1. TaTi2Mo3 (P4/mmm): PET-MAD-S 1.6 (machine-learned potential) volume 16.2 Å³/atom
2. BiGaIn₅P₅ (Pmm2, no. 25): GFN1-xTB (tight binding) lowest zone-centre optic mode frequency (negative when imaginary) 14.57 cm⁻¹
3. alpha-cristobalite SiO2 (P41212), +0.5% biaxial strain in the (001) plane: non-SCC DFTB (tight binding) volume 13.7 Å³/atom; vs observed: unstrained SiO2 (P41212): volume 14.11 Å³/atom (10 K, diffraction)
4. Pb₄Se₂SnTe₃ (R3m, no. 160): DFT (LDA) (remark: doubtful: it includes the strain energy of another functional's geometry) enthalpy of formation -0.46 eV/atom
5. MgZnTe2 (P-4m2): DFT (PBEsol) volume 30.5 Å³/atom
6. BaCuLaO₄ (I4mm, no. 107): AM05 density of electronic states g(E) within roughly 0.2 eV on either side of the Fermi level 0.274 states/eV per atom
7. wurtzite AlP (P6₃mc, no. 186), at 2 GPa: DFT (r2SCAN) computed smallest valence-to-conduction band gap at the same k-point 3.005 eV; vs observed: AlP (F-43m) at ambient pressure: smallest direct gap 3.6 eV (298 K)
8. BCl (P4₂/nmc, no. 137), at 2 GPa: DFT (LDA) volume 17.3 Å³/atom; vs observed: BCl (P42/nmc) at ambient pressure: volume 22.29 Å³/atom (diffraction)